| Formula | Symmetry | System | Functional | Remark | Result | measured |
|---|---|---|---|---|---|---|
| RhNa2F6 | P-31m | F_i[0], calculated in a cell of 27 atoms | r2SCAN meta-GGA | - | total spin moment per cell 4 μ_B; highest spin moment of any atom 0.891 μ_B | - |
| cubic inverse perovskite Ca3GeO | - | Cl_Ge, on 1 of 8 sublattice sites | HSE06 hybrid DFT | doubtful: differences from other cells or methods may come from unequal k-meshes, smearings or other settings | substitution energy 1.8 eV | - |
| RbPS3(1 1 0) surface | Immm | 5.4 Å thick film | TASK | - | calculated electronic band gap 3.0 eV | - |
| HfPtSi | Pnma | - | PET-OMAD-S (machine-learned potential) | - | volume per atom 16 Å^3/atom | volume 15.91 Å³/atom (diffraction) |
| RuVBaO6 | P312 | - | r2SCAN+D3(BJ)-ATM | not the ground state; doubtful: it includes the strain energy of another functional's geometry | formation enthalpy -2.2 eV per atom | - |
| Cu2Mg2Ca | I4/mmm | Zn_Cu, on 1 of 10 sublattice sites | MACE-MPA-0 (machine-learned potential) | - | substitution energy -0.2 eV | - |
| barium pyrovanadate | C2/m | - | r2SCAN meta-GGA | - | calculated widest band gap in the vicinity of the Fermi level 3.710 eV; calculated energy separation between the highest filled and lowest empty states 3.710 eV | Ba2V2O7 (P-1): band gap 3.09 eV (powder, UV-visible absorption edge) |
| HfZrS3Se | Cm | - | HSE06+D3(BJ) | - | calculated electronic band gap 1.3 eV | - |